Calculations on Ca5Pt4 (C2/m) with r2SCAN yield a cell length a of 10.60 Å, a unit-cell edge length b of 4.317 Å, a cell length c of 10.21 Å, a density of 7.539 g/cc, a mean nearest-neighbour (NN) spacing of 2.828 Å and a β (conventional cell) of 112.3 deg. Calculations on Se5 Sn2 Te1 Ti1 (P3m1) with r²SCAN+rVV10 yield a cell length a of 3.785 Å, a cell length c of 18.89 Å, a density of 5.726 g/cc and a mean nearest-neighbour (NN) spacing of 2.694 Å. Calculations on Cs2Fe3SnF12 (R-3m) with PBE+U yield a cell length a of 7.563 Å and a cell length c of 19.72 Å. Calculations on Y4Fe3Bi8 (P-4m2) with PBE yield a cell length a of 4.541 Å and a cell length c of 19.08 Å. With r2SCAN, we obtain for Pt3 V2 (Immm) (under 3 GPa) a cell length a of 2.700 Å, a unit-cell edge length b of 3.813 Å, a cell length c of 13.77 Å, a density of 16.10 g/cc, a mean nearest-neighbour (NN) spacing of 2.655 Å and a shortest Pt nearest-neighbour distance of 2.648 Å. Calculations on Ge1 Sn1 Te3 (P-31m) (-1% (0001) biaxial strain) with r²SCAN+rVV10 yield a cell length a of 7.093 Å, a cell length c of 7.231 Å, a density of 6.052 g/cc, a mean nearest-neighbour (NN) spacing of 2.649 Å, a shortest Sn nearest-neighbour distance of 3.076 Å and a distance from tin to the furthest atom in its first coordination sphere of 3.076 Å. Calculations on Na2ZnSiTe4 (I-4) with PBEsol yield a cell length a of 7.205 Å, a cell length c of 9.759 Å, a density of 4.260 g/cc and a mean nearest-neighbour (NN) spacing of 2.682 Å. Calculations on C13H9NSe (P212121) (under 1 GPa) with r²SCAN+D3(BJ) yield a cell length a of 5.654 Å, a unit-cell edge length b of 8.553 Å, a cell length c of 19.39 Å, a density of 1.829 g/cc, a mean nearest-neighbour (NN) spacing of 1.174 Å and a shortest C nearest-neighbour distance of 1.079 Å. Experimentally, C13H9NSe (P212121) has a = 5.888, b = 8.761, c = 20.308 Å (163 K, diffraction, on the paper's own axes). With HSE06+D3, we obtain for Ga4 S1 Se3 (P63mc) (under 3 GPa) a cell length a of 3.660 Å, a cell length c of 30.55 Å, a density of 5.134 g/cc, a mean nearest-neighbour (NN) spacing of 2.400 Å, a shortest Ga nearest-neighbour distance of 2.342 Å and a distance from gallium to the furthest atom in its first coordination sphere of 2.423 Å. Calculations on IrCu6 (R-3m) with r2SCAN yield a cell length a of 4.080 Å, a cell length c of 17.51 Å, a density of 11.32 g/cc, a mean nearest-neighbour (NN) spacing of 2.433 Å, a shortest Ir nearest-neighbour distance of 2.515 Å and a distance from iridium to the furthest atom in its first coordination sphere of 2.858 Å. With r2SCAN, we obtain for TiNbNi2Zn2 (P-3m1) a cell length a of 4.256 Å, a cell length c of 5.134 Å, a density of 8.020 g/cc and a mean nearest-neighbour (NN) spacing of 2.494 Å. With PBE+U, we obtain for Ba1 Mn3 O6 (C2/m) a cell length a of 21.23 Å, a unit-cell edge length b of 4.048 Å, a cell length c of 5.768 Å and a β (conventional cell) of 98.40 deg.